First-principles data

compound  symmetry  case  theory  remark  result  lab value
Sn₄Pb₉Si₃ (tin lead silicide)  P3m1  -  MACE-MPA-0 (machine-learned potential)  without LO-TO splitting  top zone-centre optical mode 265 cm⁻¹  -
AgCu₅Sn₆ intermetallic  P-3m1  -  AM05  -  cell volume per atom 18.9 Å3/atom  -
Ba₂ZrTiO₆ (barium zirconium titanium oxide)  Amm2  +3.38% shear strain between [010] and [100]  rigid-ion Morse (force field)  doubtful  strain energy 5.016 meV atom⁻¹; shear stress τ 3.430 GPa  -
antifluorite Mg₂Pb  -  -  PBE+D3(BJ)  without LO-TO splitting  top zone-centre optical mode 207 cm⁻¹  -
Cu₂ScN₂I  I-4m2  -  BLYP  -  incompressibility 101 GPa  -
GdIr2B2  Fddd  -  PBE+U  -  ΔHf -0.72 eV per atom  -
A-type Gd₂O₃  -  -  DFT-r2SCAN  -  largest atomic spin magnetic moment 6.829 μB  -
HfGe2SiO8  Pmmm  -  SevenNet-l3i5 (machine-learned potential)  -  minimum optical phonon frequency ω_min at the Γ point (imaginary modes negative) 83.33 cm⁻¹  -
Cu₂AgSn intermetallic  Fm-3m  -  WC  -  density of states within about 0.2 eV of the Fermi energy 0.211 states/eV per atom; Fermi-surface average of vF 12.61 10⁵ m/s  -
PtNiGe₂ (platinum nickel germanide)  P2₁/m  -  DFT-PBEsol  -  cell volume per atom 14.7 Å3/atom  -
PtCoNi₆ intermetallic  P4/mmm  -  DFT-PBEsol  -  cell volume per atom 11.0 Å3/atom  -
MgCd₂Se₃ (magnesium cadmium selenide)  P2₁  +1% uniaxial strain along [010]  vdW-DF  -  directionally averaged hole effective mass (harmonic mean) 0.371 m0  -
Si₂GeSn  Pmm2  -  DFT-PBEsol  -  cell volume per atom 23.9 Å3/atom  -
Ag₆PAs  P-6m2  -  DFT-r2SCAN  -  calculated bandgap 0.00 eV  -
MgZnO₂ (magnesium zinc oxide)  Cm  -1% biaxial strain in the (100) plane  DFT-PBEsol  -  strain energy 1.467 meV atom⁻¹; mean biaxial stress (tension positive) -2.002 GPa  -
half-Heusler TiCoSb  -  at 4 GPa  DFT-r2SCAN  -  minimum optical phonon frequency ω_min at the Γ point (imaginary modes negative) 247.0 cm⁻¹  -
SiO₂  C2/c  -1.5% biaxial strain in the (001) plane  DFT-HSE06  -  calculated direct band gap 7.413 eV  unstrained SiO2 (P42/mnm): optical gap 8.75 eV (single crystal, 290 K, optical absorption threshold)
Al₃P₂As  P3m1  -  SevenNet-l3i5+D3(BJ) (machine-learned potential)  -  cell volume per atom 21.0 Å3/atom  -
NaNbS₂ (sodium niobium sulfide)  P6₃/mmc  +3% biaxial strain in the (10-10) plane  GW (G₀W₀@PBEsol)  -  calculated direct band gap 1.522 eV  -
Si  R-3m  at 10 GPa  LAK  -  calculated bandgap 0.00 eV  Si (diamond, Fd-3m) at ambient pressure: band gap 1.14 eV (298 K)
MgHgSe₂ (magnesium mercury selenide)  R3m  -2% biaxial strain in the (10-10) plane  DFT (LDA)  -  lattice parameter c 20.07 angstrom; ρ 6.052 g/cc; mean nearest-neighbor separation 2.554 angstrom; d_min(Hg–first shell) 2.608 angstrom; maximum distance from Hg to its first-shell neighbors 2.625 angstrom; strain along the (10-10) plane normal 2.246 %  -
W₃Ge₂Si₄  Cm  +1.5% biaxial strain in the (100) plane  DFT-r2SCAN  doubtful  density of states within about 0.2 eV of the Fermi energy 0.099 states/eV per atom  -
KAg₂PS₄  I-42m  at 4 GPa  DFT-PBEsol  -  volumetric change -8.277 %  -
zinc-blende ZnS  -  +1% uniaxial strain along [111]  revPBE+D3(BJ)  -  cell volume per atom 19.2 Å3/atom  unstrained ZnS (F-43m): volume 19.84 Å³/atom (diffraction)